First-principles data

MACE-MPA-0 (machine-learned potential) gives Co4SiGe3 in R3, rhombohedral a bulk elastic modulus of 181 GPa.

GFN1-xTB (tight binding) predicts that VMo2WS8 in Pmm2, orthorhombic (remark: doubtful: it relaxed to a cell whose proportions differ from the given one's by over 8%) has a bulk elastic modulus of 50 GPa.

PBEsol predicts that hexagonal close-packed titanium has a bulk elastic modulus of 120 GPa. In experiments on it, the bulk modulus is 107.3 GPa (hcp, single crystal, 298 K, adiabatic).

PBE predicts that cubic SrZrO3 in Pm-3m has a bulk elastic modulus of 148 GPa. Experiment gives SrZrO3 (Pnma) a bulk modulus of 157 GPa (powder, quoted from McKnight et al. and Knight and Bull).

PET-MAD-S 1.6 (machine-learned potential) gives GaIn2N3 in P3m1, trigonal a bulk elastic modulus of 149 GPa.

PET-OMat-S (machine-learned potential) gives AlGa2InSb4 in Cm, monoclinic a bulk elastic modulus of 42 GPa.

PET-MAD-S 1.6 (machine-learned potential) predicts that NbHf4N5 in I4/mmm, tetragonal has a bulk elastic modulus of 232 GPa.

PBE+D3 predicts that zinc-blende gallium phosphide in F-43m, cubic has a bulk elastic modulus of 79 GPa. Experimentally, it has a bulk modulus of 88.8 GPa.

SevenNet-0+D3(BJ) (machine-learned potential) gives Mg2SnSiO6 in R3 a bulk elastic modulus of 165 GPa.

SevenNet-0+D3(BJ) (machine-learned potential) predicts that LuTaO4 (lutetium tantalate) in P21, monoclinic has a bulk elastic modulus of 178 GPa.

Stillinger-Weber (force field) gives ZnHgSTe in P-4m2, tetragonal a bulk elastic modulus of 67 GPa.

MACE-MPA-0 (machine-learned potential) predicts that Ga2Al2Pd7 in P-6m2, hexagonal has a bulk elastic modulus of 130 GPa.